compound; space group; method; energy of formation [eV per atom]; experiment
Cu8BeAl7O16; R-3m; B3LYP; -2.26; -
B19′ CuZr; -; r²SCAN; -0.13; -
Heusler InAg₂Li; Fm3̄m; r²SCAN; -0.22; -
CuPbO₂; Imma; r²SCAN; -0.97; -
Ca₈C; Fm3̄m; r²SCAN; 0.04; -
IrGe; Pnma; r²SCAN; -0.34; formation enthalpy -66.21 kJ/mol (direct synthesis calorimetry)
CaCu5-type Cu₅La; -; r²SCAN; -0.14; formation enthalpy -75.7 kJ/mol (298 K)
PrGd7Mo12O48; Cm; r²SCAN; -2.69; -
CsSbCl₄; P2/c; vdW-DF3-opt2; -1.45; -
Ni₆NbHf; P6̄m2; r²SCAN; -0.37; -
Ba₈Zn₇TcC₈O₂₄F₁₆; Pm; r²SCAN; -2.51; -
Nb₄PdCo₂S₁₂; C2/m; r²SCAN; -0.97; -
Fe3(SO4)4·14H2O; P-1; r2SCAN+rVV10; -1.25; -
Th₃AsN₃; R3̄; r²SCAN; -1.82; -
TiHfBa₂O₆; P4mm; r²SCAN; -3.53; -
AlSc₃N₂; P6₃/mmc; HSE; -1.51; -
Pd3Au5; Cmmm; r²SCAN; -0.10; -
NbWB2; Amm2; r2SCAN+rVV10; -0.65; -
Ir₂AgS₄; Fd3̄m; r²SCAN; -0.43; -
Zr₂ScN₃; Immm; GGA-PBEsol; -2.02; -
SnLa₃N₂; Pmmn; HSE; -1.18; -
β-lead(II) oxide; Pbcm; vdW-DF-cx; -1.14; formation enthalpy -52.07 kcal/mol (yellow, orthorhombic, 298 K)
Ga₁₁MnSe₃₀; P1; r2SCAN+rVV10; -0.47; -
AlAgGeSe₄; I4̄; r2SCAN+rVV10; -0.50; -